First-principles data

Calculations on Ir2PdGa3 [P4/mmm] (+1.5% shear strain between [100] and [001]) with MACE-MPA-0 (machine-learned potential) (remark: without LO-TO splitting) yield a highest zone-center phonon of 208 cm-1.

Calculations on CdZnHg2STe3 [Amm2] (-0.8% biaxial strain in the (001) plane) with Stillinger-Weber (force field) (remark: without LO-TO splitting) yield a highest zone-center phonon of 344 cm-1.

Calculations on Ta5Ru [#65] (uniaxial strain ε = +3% along [100]) with PET-OMat-S (machine-learned potential) (remark: without LO-TO splitting) yield a highest zone-center phonon of 191 cm-1.

Calculations on Rh4AgLi [#47] ([010]–[001] shear strain: +1.2%) with PBEsol (remark: without LO-TO splitting) yield a highest zone-center phonon of 529 cm-1.

With PBEsol, we obtain for NaLiTeO4 [I-4] (+1.6% uniaxial strain along [110]) (remark: without LO-TO splitting) a highest zone-center phonon of 769 cm-1.

Calculations on InGa2Al2As5 [#44] with PBEsol (remark: without LO-TO splitting) yield a highest zone-center phonon of 354 cm-1.

Calculations on ordered Mg0.25Zn0.75O [#115] ((001) in-plane biaxial strain of +2%) with PBEsol (remark: without LO-TO splitting) yield a highest zone-center phonon of 573 cm-1.

With r2SCAN, we obtain for SrSbNO2 [Ima2] (remark: without LO-TO splitting) a highest zone-center phonon of 885 cm-1.

Measurements on unstrained LiNbO3 (R-3) find a highest zone-centre phonon of 738 cm⁻¹ (powder, Raman scattering). With r2SCAN, we obtain for rhombohedral lithium metaniobate [#161] (uniaxial strain ε = +1.2% along [0001]) (remark: without LO-TO splitting) a highest zone-center phonon of 886 cm-1.

With r2SCAN, we obtain for TlMgCuS2 [#13] (P = 1.5 GPa) (remark: without LO-TO splitting) a highest zone-center phonon of 406 cm-1.

With r2SCAN, we obtain for Zn5Se3Te2 [R3m] (remark: without LO-TO splitting) a highest zone-center phonon of 236 cm-1.

With r2SCAN, we obtain for CaCo2Si2 [#139] (+3% axial strain along [110] at fixed cross-section) (remark: without LO-TO splitting) a highest zone-center phonon of 384 cm-1.

Calculations on B3N2P [#21] with GFN1-xTB (tight binding) (remark: without LO-TO splitting) yield a highest zone-center phonon of 1053 cm-1.

Calculations on MgZr3 [#63] with r2SCAN (remark: without LO-TO splitting) yield a highest zone-center phonon of 247 cm-1.

Calculations on ScIn3Se6 [R3] with r2SCAN (remark: without LO-TO splitting) yield a highest zone-center phonon of 227 cm-1.

With PET-MAD-S 1.6 (machine-learned potential), we obtain for Ti3Mo3Ge2Si [#189] (uniaxial strain ε = +2% along [0001]) (remark: without LO-TO splitting) a highest zone-center phonon of 431 cm-1.

Calculations on C2BiO3 [#12] ((100) in-plane biaxial strain of -2.4%) with HSE06+D3 (remark: without LO-TO splitting) yield a highest zone-center phonon of 1900 cm-1.

With PBEsol, we obtain for ordered Cs0.5Na0.5S [#44] (remark: without LO-TO splitting) a highest zone-center phonon of 477 cm-1.

Calculations on Zn2STe [P3m1] (+2% uniaxial strain along [11-20]) with PBEsol (remark: without LO-TO splitting) yield a highest zone-center phonon of 322 cm-1.

With rVV10, we obtain for GePTe3 [#148] (remark: without LO-TO splitting) a highest zone-center phonon of 266 cm-1.

With PET-OMat-S (machine-learned potential), we obtain for AlB4Sb5 [#160] (remark: without LO-TO splitting) a highest zone-center phonon of 588 cm-1.

With PBEsol, we obtain for cubic Laves phase TaCr2 (remark: without LO-TO splitting) a highest zone-center phonon of 424 cm-1.

Calculations on Mg2SnGeAs4 [#82] with r2SCAN (remark: without LO-TO splitting) yield a highest zone-center phonon of 298 cm-1.

With PBEsol, we obtain for SrCaTi2N4 [#99] (remark: without LO-TO splitting) a highest zone-center phonon of 824 cm-1.

Calculations on indium antimony telluride (In3SbTe2) [#71] with PBEsol (remark: without LO-TO splitting) yield a highest zone-center phonon of 129 cm-1.

Calculations on hcp elemental iron [#194] ([0001]–[1-100] shear strain: +1.5%) with MEAM (force field) (remark: without LO-TO splitting) yield a highest zone-center phonon of 258 cm-1.

Calculations on CsKH2I4 [#97] with CHGNet 0.3.0 (machine-learned potential) (remark: without LO-TO splitting) yield a highest zone-center phonon of 786 cm-1.

With PBEsol, we obtain for Bi4Al3GaO12 [#2] (lattice fixed to that of Y4Al3GaO12) (remark: without LO-TO splitting) a highest zone-center phonon of 760 cm-1.

With PBEsol, we obtain for NbRhPtCu [I-4m2] (remark: without LO-TO splitting) a highest zone-center phonon of 208 cm-1.

With r2SCAN, we obtain for MgIr3 [#44] (P = 6 GPa) (remark: without LO-TO splitting) a highest zone-center phonon of 355 cm-1.

Calculations on Sr2CaPd3Si6 [#12] with r2SCAN (remark: doubtful: it relaxed to a cell whose proportions differ from the given one's by over 8%; without LO-TO splitting) yield a highest zone-center phonon of 348 cm-1.

Calculations on YCo2Si2 [I4/mmm] (on the lattice of CaCo2Si2) with r2SCAN (remark: without LO-TO splitting) yield a highest zone-center phonon of 392 cm-1.